DFT results

Q: What does PBEsol give for ScBiS2 in C2/c (remark: without LO-TO splitting)?
A: The top zone-centre optical mode is 359 cm⁻¹.

Q: What does SG4 give for α-silver aluminium oxide (shear strain of +1.5% between the [0001] and [11-20] directions) (remark: without LO-TO splitting)?
A: The top zone-centre optical mode is 692 cm⁻¹.
In the lab, unstrained AgAlO2 (3-layer polytype, R-3m) shows a highest zone-centre phonon of 711 cm⁻¹ (powder, Raman).

Q: What does PBEsol give for CuAsSe in P-3m1 (remark: without LO-TO splitting)?
A: The top zone-centre optical mode is 262 cm⁻¹.

Q: What does HSE06 give for CoPt3 in Pm-3m (remark: without LO-TO splitting)?
A: The top zone-centre optical mode is 206 cm⁻¹.

Task: estimate the PET-MAD-S 1.6 (machine-learned potential) result for Zr2WGe2Si4 in C222 (remark: without LO-TO splitting).
Answer: top zone-centre optical mode 344 cm⁻¹

Task: estimate the r²SCAN result for MoNiSi2 in P4/nmm (remark: without LO-TO splitting).
Answer: top zone-centre optical mode 456 cm⁻¹

Q: What does PBEsol give for Cd2AlBiO6 in R3 (remark: without LO-TO splitting)?
A: The top zone-centre optical mode is 637 cm⁻¹.

Q: What does PBEsol give for BaMn2SbAs in I4mm (remark: not the ground state; without LO-TO splitting)?
A: The top zone-centre optical mode is 277 cm⁻¹.

Q: What does r²SCAN give for BeAg2SnTe4 in I-42m (shear strain of +1.5% between the [100] and [001] directions) (remark: without LO-TO splitting)?
A: The top zone-centre optical mode is 442 cm⁻¹.

Task: estimate the r²SCAN+D3(BJ) result for Na2CsNbO4 in I-42m (-3% biaxial strain in the (001) plane) (remark: without LO-TO splitting).
Answer: top zone-centre optical mode 825 cm⁻¹

Q: What does HSEsol give for MoGe in Pm-3m (remark: without LO-TO splitting)?
A: The top zone-centre optical mode is 205 cm⁻¹.

Task: estimate the LDA result for VOs in Pm-3m (remark: without LO-TO splitting).
Answer: top zone-centre optical mode 116 cm⁻¹

Task: estimate the r²SCAN result for TaPt3Zn2 in P4/mmm (remark: without LO-TO splitting).
Answer: top zone-centre optical mode 210 cm⁻¹

Q: What does r²SCAN give for SrCuGe3 in I4mm (remark: without LO-TO splitting)?
A: The top zone-centre optical mode is 218 cm⁻¹.

Q: What does HISS give for Sc2AuIn in P4/mmm (under 2 GPa) (remark: doubtful; without LO-TO splitting)?
A: The top zone-centre optical mode is 250 cm⁻¹.

Q: What does r²SCAN give for As2OSeS in P1 (remark: without LO-TO splitting)?
A: The top zone-centre optical mode is 750 cm⁻¹.

Task: estimate the PBEsol result for ReNbB2 in Amm2 (remark: without LO-TO splitting).
Answer: top zone-centre optical mode 702 cm⁻¹

Task: estimate the PBEsol result for CaRuCuSi2 in I-4m2 (remark: without LO-TO splitting).
Answer: top zone-centre optical mode 396 cm⁻¹

Task: estimate the r²SCAN result for Cs2TeCl2Br4 in I4/mmm (remark: without LO-TO splitting).
Answer: top zone-centre optical mode 251 cm⁻¹

Q: What does rVV10 give for bismuth(III) fluoride (BiF3) in Cmcm (remark: without LO-TO splitting)?
A: The top zone-centre optical mode is 410 cm⁻¹.

Task: estimate the PBEsol result for hcp elemental iron (shear strain of +1.5% between the [0001] and [1-100] directions) (remark: without LO-TO splitting).
Answer: top zone-centre optical mode 342 cm⁻¹

Task: estimate the SevenNet-0 (machine-learned potential) result for Rb2LiYI6 in Fm-3m (on the lattice of Cs2LiYI6) (remark: without LO-TO splitting).
Answer: top zone-centre optical mode 149 cm⁻¹

Q: What does SevenNet-0 (machine-learned potential) give for Pb3Sn3Se2Te4 in C2/m (+1.5% biaxial strain in the (010) plane) (remark: without LO-TO splitting)?
A: The top zone-centre optical mode is 129 cm⁻¹.

Task: estimate the r²SCAN result for C40 vanadium disilicide in P6222 (under biaxial strain of -1% in the (11-20) plane) (remark: without LO-TO splitting).
Answer: top zone-centre optical mode 447 cm⁻¹